Calculated properties

- w-BN in P63mc, (10-10) surface, 6.6 Å film: PBEsol calculated minimum vertical band gap 4.495 eV; vs experiment: BN (hexagonal (h-BN), P63/mmc): smallest direct gap 6.4 eV (film, 300 K, photocurrent spectroscopy)